## AlMoCl$_{6}$ [No. 148]
r2SCAN+U+rVV10 results
E$_{f}$: -1.53 eV/atom

## Th3P4-type La$_{3}$Se$_{4}$
DFT-r2SCAN results
E$_{f}$: -2.30 eV/atom
observed: formation enthalpy = -1340 kJ/mol (298 K)

## Gd$_{6}$C$_{3}$Cl$_{5}$ [No. 12]
DFT-PBE results
E$_{f}$: -1.41 eV/atom

## Th$_{2}$Co$_{2}$Al [No. 15]
DFT-r2SCAN results
E$_{f}$: -0.27 eV/atom

## EuMg2Pd [Cmcm]
DFT-PBE results
E$_{f}$: -0.50 eV/atom

## LaCuSiS$_{4}$ [No. 82]
DFT-r2SCAN results
E$_{f}$: -1.32 eV/atom

## Li$_{2}$Mn$_{3}$O$_{2}$Se$_{2}$ [No. 11]
DFT-r2SCAN results
E$_{f}$: -1.47 eV/atom

## Cs$_{2}$NaAcCl$_{6}$ [No. 225]
r2SCAN+rVV10 results
E$_{f}$: -2.52 eV/atom

## TiMn5Ga3Sn [R3m]
r2SCAN+rVV10 results
E$_{f}$: -0.20 eV/atom

## Tl$_{2}$AuBr$_{3}$ [No. 148]
r2SCAN+rVV10 results
E$_{f}$: -0.61 eV/atom

## CuNi2S4 [Fd-3m]
DFT-PBE results
E$_{f}$: -0.32 eV/atom

## KLaCrRuO6 [No. 216]
DFT-r2SCAN results
E$_{f}$: -2.28 eV/atom

## Mg2SnP2Te [Cmc21]
r2SCANh results
E$_{f}$: -0.61 eV/atom

## Cs$_{2}$NaFeF$_{6}$ [No. 225]
DFT-r2SCAN results
E$_{f}$: -2.94 eV/atom

## CrGe$_{2}$O$_{6}$ [No. 65]
r2SCAN+U results
E$_{f}$: -1.95 eV/atom

## NaMnF4 [I-42m]
r2SCAN+U+rVV10 results
E$_{f}$: -2.89 eV/atom

## ReRuBe$_{2}$Si$_{2}$ [No. 99]
DFT-PBE results
E$_{f}$: -0.38 eV/atom

## Zr$_{5}$Sn$_{3}$Sb [No. 63]
DFT-r2SCAN results
E$_{f}$: -0.70 eV/atom

## LiAuI3Br [Pc]
r2SCAN+rVV10 results
E$_{f}$: -0.56 eV/atom

## CrRh$_{2}$VO$_{6}$ [No. 4]
r2SCAN+U results
E$_{f}$: -1.69 eV/atom

## cubic cesium tin chloride
HSEsol results
E$_{f}$: -1.52 eV/atom

## RbNaPdH$_{2}$ [No. 107]
DFT-r2SCAN results
E$_{f}$: -0.25 eV/atom

## SrZn$_{2}$SbAs [No. 156]
DFT-r2SCAN results
E$_{f}$: -0.69 eV/atom

## KF3 [I41/amd]
DFT-r2SCAN results
E$_{f}$: -1.41 eV/atom